First-principles data

At the LAK level, tetragonal Co5GaAl4 (#123) shows a N(E) within ~0.2 eV of E_F of 0.403 states/eV per atom.
According to r2SCAN meta-GGA, Sc2OsNi (P4/mmm) has a ⟨v_F⟩ of 4.943 10⁵ m/s.
At the PBE0 level, tetragonal Ga4GeSb2Se (#121) shows a calculated lowest direct band-gap energy E_dir of 1.200 eV.
According to vdW-DF2, orthorhombic Cu2ZnSiTe4 (#39) (remark: doubtful: it includes the strain energy of another functional's geometry) has an enthalpy of formation of -0.09 eV/atom.
According to OFR2, tetragonal CePtSi (#109) (under an applied pressure of 4.5 GPa) has a N(E) within ~0.2 eV of E_F of 1.511 states/eV per atom.
At the HSE06 hybrid DFT level, trigonal CuLi2IrH6 (#164) shows a calculated energy gap of 2.46 eV.
According to LDA+U, monoclinic NaNiO2 ((001) biaxial strain, ε = -1.5%) has a net spin moment of 0.25 μ_B/atom.
According to SCAN, monoclinic La2TaNbO8 (#5) ((100) biaxial strain, ε = +0.8%) has an effective mass of electrons of 2.66 mₑ.
According to r2SCAN meta-GGA, orthorhombic ScHf2As (#63) has a density ρ of 9.665 g/cc, a mean NN distance of 2.752 angstrom, a lattice constant a of 3.552 angstrom, a b of 10.68 angstrom, a c lattice constant of 8.641 angstrom and an average Hf-site bond length (10 nearest neighbors) of 3.048 angstrom.
At the DFT (PBEsol) level, cubic Fe3PtO (#221) (parallel magnetic moments) shows a lattice constant a of 3.824 angstrom, a density ρ of 11.25 g/cc and a mean NN distance of 2.070 angstrom.
According to MS-PBEl, monoclinic MoPt2S6 (#12) has a N(E) within ~0.2 eV of E_F of 0.148 states/eV per atom, a spin polarization near the Fermi level of 81.98 % and a largest atomic spin magnetic moment of 1.619 μ_B.
According to HSE06 hybrid DFT, Li2GeO3 (Cmc21) has a calculated energy gap of 5.64 eV. In experiments on it, the optical gap is 6.0 eV.
According to DFT-LDA, tetragonal YCoIn5 (#123) has a N(E) within ~0.2 eV of E_F of 0.327 states/eV per atom.
At the PBEsol+DMFT level, ZnNi5 (Cmmm) (on the lattice of MgNi5) shows a maximum long-time d-shell magnetic moment in the paramagnetic phase of 0.279 μ_B, a maximum instantaneous local moment of a d shell of 1.018 μ_B and a QP mass enhancement of 2.182.
At the DFT (PBEsol) level, orthorhombic Cu2InBSe4 (#40) (remark: doubtful: it relaxed to a cell whose proportions differ from the given one's by over 8%) shows a mean atomic volume of 20.2 A^3/atom.
According to DFT-LDA, Ag2CdSiSe3Te (Cm) (at 0.5 GPa) (remark: doubtful: the gap is so narrow that the bands may be crossed or inverted) has a calculated lowest direct band-gap energy E_dir of 0.145 eV.
According to HSE06 hybrid DFT, alpha-Mg2C3 ((001) biaxial strain, ε = -1%) has an effective mass of electrons of 0.44 mₑ.
At the r2SCAN meta-GGA level, tetragonal SrPd2SnP (#107) ((001) biaxial strain, ε = +1.2%) shows a N(E) within ~0.2 eV of E_F of 0.401 states/eV per atom, a strain-induced change in total energy of 1.804 meV atom⁻¹ and an average in-plane normal stress (+ tensile, − compressive) of 1.268 GPa.
According to HSE06 hybrid DFT, tetragonal MgTaIr2 (#123) (remark: without LO-TO splitting) has an ω_max(Γ) of 351 cm^-1.
At the PET-MAD-S 1.6 (machine-learned potential) level, orthorhombic SrCaMg2Ag4 (#25) ((010) biaxial strain, ε = -1.2%) shows a mean atomic volume of 24.3 A^3/atom.
At the r2SCAN meta-GGA level, Ba4Pd (Pm-3m) shows a Poisson's ratio ν_H in the Hill approximation of 0.263, a polycrystalline longitudinal elastic wave velocity v_l of 2.501 km s⁻¹, a v_t (polycrystal) of 1.418 km s⁻¹ and a Debye characteristic temperature from elastic data of 124.7 K.
According to PET-OMat-S (machine-learned potential), LaErNi4Ga2 (P-6m2) (remark: without LO-TO splitting) has an ω_max(Γ) of 239 cm^-1.
At the vdW-DF-C09 level, hexagonal Pb4Nb2O9 (#176) (remark: doubtful: it includes the strain energy of another functional's geometry) shows an enthalpy of formation of -2.04 eV/atom.
At the DFT (PBEsol) level, LaScAl2O6 (Imm2) shows a mean atomic volume of 10.2 A^3/atom.
At the DFT-LDA level, rhombohedral CaZrO3 (#167) (remark: doubtful: it includes the strain energy of another functional's geometry) shows an enthalpy of formation of -3.73 eV/atom. Measurements on CaZrO3 (perovskite, Pnma) find a formation enthalpy of -1766.9 kJ/mol (298.15 K).
At the r2SCAN meta-GGA level, trigonal Hg2Cd6S7Se (#156) (in the Pb2Cd6S7Se lattice) shows a median optical excitation energy of 4.659 eV.
According to DFT (PBEsol), rhombohedral Sc3Rh4Zn (#166) has an enthalpy of formation of -0.91 eV/atom.
According to MS2, Fe5Co3PtNi (P4mm) (-1.5% uniaxial strain along [110]) (remark: doubtful: it relaxed to a cell whose proportions differ from the given one's by over 8%) has a calculated energy gap of 0.00 eV.
At the SevenNet-l3i5 (machine-learned potential) level, tetragonal Ni5AuIn2 (#139) shows an enthalpy of formation of -0.05 eV/atom.
At the PBEsol+D3(BJ) level, InSbTe4 (P-1) shows a calculated energy gap of 0.00 eV.
At the HSE06 hybrid DFT level, monoclinic Sr2Mg2SiGe (#11) (remark: doubtful: it includes the strain energy of another functional's geometry) shows an enthalpy of formation of -0.52 eV/atom.
At the PET-OMAD-S (machine-learned potential) level, AlB2-type NbB2 (P6/mmm) shows a mean atomic volume of 9.1 A^3/atom.